DFT results

| crystal | symmetry | system | expt. | method | volume [Å³ per atom] |
|---|---|---|---|---|---|
| trigonal ordered W₀.₅Mo₀.₅Se₁.₅Te₀.₅ | P3m1 | - | - | PBE+D3(BJ) | 21 |
| hexagonal Nb₃MoS₈ | P6̄m2 | - | - | vdW-DF-cx | 19 |
| trigonal ordered Ga₀.₅Al₀.₅P | P3m1 | under uniaxial strain of +1.5% in the [112̄0] direction | - | PBE+D3 | 21 |
| alpha-CsCl | Pm-3m | - | volume 35.04 Å³/atom (diffraction) | MS2 | 36 |